First-principles data

PBEsol+DMFT at 600 K with a fixed double counting, paramagnetic gives orthorhombic intermetallic LaNi$_{4}$Ga (No. 65) (double counting: fixed, kelvin: 600) an E$_{g}$ (DMFT, paramagnetic) of 0.0 eV, a m*/m$_{DFT}$ from DMFT of 1.3, a DMFT-calculated electronic heat capacity coefficient per f.u. of 6.3 mJ/(mol K²), a largest long-lived local moment of the paramagnet along a single axis from dynamical mean-field theory of 0.1 μB and a max. local √⟨m_z²⟩ (DMFT) of 1.01 μB.
When CsFe2As2 (122-type iron pnictide, I4/mmm) is measured, the band gap is 0 eV (metallic, no gap). PBEsol+DMFT at 600 K, paramagnetic gives tetragonal cesium iron arsenide CsFe$_{2}$As$_{2}$ (No. 139) (double counting: following, kelvin: 600) an E$_{g}$ (DMFT, paramagnetic) of 0.0 eV, a largest long-lived local moment of the paramagnet along a single axis from dynamical mean-field theory of 2.9 μB and a max. local √⟨m_z²⟩ (DMFT) of 3.11 μB.